Calculated properties

[PBE] L10 PtFe in P4/mmm, at 6 GPa: magnetic moment = 0.0 μB per atom [expt.: PtFe (P4/mmm) at ambient pressure: net moment = 1.7 μB/atom]
[PBE+U] CsNiSiO4 in P31c, #159: magnetic moment = 0.0 μB per atom
[PBEsol] VSiC2 in P3m1: magnetic moment = 0.1 μB per atom
[WC] Ni: magnetic moment = 0.6 μB per atom [expt.: saturation moment per atom = 0.616 μB (extrapolated to 0 K)]